Calculated properties

crystal, symmetry, system, theory, remark, result, experimental value
ZnIr2Ge, Fm-3m, -, HSE06, doubtful, avg. Fermi velocity vF 5.147 10⁵ m/s, -
Mg6Rh2Pt, P-3m1, ε_biax = -2% in the (0001) plane, PBEsol+DMFT, -, max. long-lived d moment (PM state) 0.014 μB; largest instantaneous d-shell magnetic moment 0.929 μB; QP mass enhancement 1.032, -
Ca2TaIr4Si3, P-4m2, -, PBEsol, -, formation enthalpy -0.82 eV/atom, -
TaCoNi2, Amm2, ε_biax = +3% in the (001) plane, EAM (force field), -, cell volume per atom 12.4 Å³ per atom, -
Pd8AuGe2, C2/m, -, MACE-MPA-0 (machine-learned potential), without LO-TO splitting, top zone-centre optical mode 227 cm^-1, -
Pb2CdSSe2, I4mm, ε_biax = -0.8% in the (001) plane, r2SCAN, -, cell volume per atom 26.3 Å³ per atom, -
SbPTe3, C2/m, -, LDA, doubtful: it includes the strain energy of another functional's geometry, formation enthalpy 0.06 eV/atom, -
Cs2RbAgF6, Fm-3m, -, vdW-DF-cx, "doubtful: a missing or small moment may come from starting with too little spin, or none", density of states within about 0.2 eV of the Fermi energy 0.983 states/eV per atom, -
C14H8Hg2I4S6, P-1, ε_biax = +0.75% in the (001) plane, HSE06+D3, -, theoretical min. direct gap 2.753 eV; strain energy Es -0.153 meV atom⁻¹; mean in-plane stress σ∥ (positive = tensile) 0.072 GPa, -
La4Cu4O4SSe3, P4mm, "+1.6% uniaxial strain along [110], other dimensions held", HSE06, -, theoretical min. direct gap 2.710 eV; mh* (harmonic average over directions) 0.645 m_e, -
ZnBe2S2Se, C222, -, r2SCAN, -, formation enthalpy -0.77 eV/atom, -
Ba2BiNbO6, R3, -, HLE17, -, effective mass of electrons 3.33 m_e, -
TaRh, Pnma, -, HSE06, -, density of states within about 0.4 eV of the Fermi energy 0.596 states/eV per atom; energy relative to the Pmma phase 38.53 meV atom⁻¹, -
C14H4Te12, P-1, -, MS0, doubtful: it includes the strain energy of another functional's geometry, formation enthalpy 0.67 eV/atom, -
La3Au3Bi2AsH3, R3, -, PBEsol, -, lowest q = 0 optical phonon frequency ν_opt (minus sign if imaginary) 42.04 cm^-1, -
AgZnVO4, I-4, -, CHGNet 0.3.0 (machine-learned potential), -, B0 46 GPa, -
CdSnBr6, P3, -, r2SCAN, -, effective mass of electrons 0.51 m_e, -
TaAu2Pd, Pmmn, -, r2SCAN, -, density of states within about 0.2 eV of the Fermi energy 0.514 states/eV per atom, -
VPd3, P63/mmc, -, r2SCAN, -, aggregate shear-wave velocity VS 2.418 km/s; Debye temperature (elastic) 331.9 K, "VPd3 (I4/mmm): transverse speed of sound 2.66 km/s (by ultrasonic measurement, on a polycrystal)"
TiTa4, Fmmm, -, PBEsol, -, cell volume per atom 17.5 Å³ per atom, -
Nb6CoPt, Pm-3, -, HSE06, -, theoretical energy gap 0.00 eV, -
ordered CdS0.75Te0.125Se0.125, Pm, -, TASK, -, median ħω of optical transitions 7.002 eV, -
TaTi3Al8, Cm, -, rMS-RPBEl, -, density of states within about 0.4 eV of the Fermi energy 0.418 states/eV per atom, -
TaPd, P4/nmm, -, LDA, -, density of states within about 0.2 eV of the Fermi energy 0.577 states/eV per atom; avg. Fermi velocity vF 4.370 10⁵ m/s, -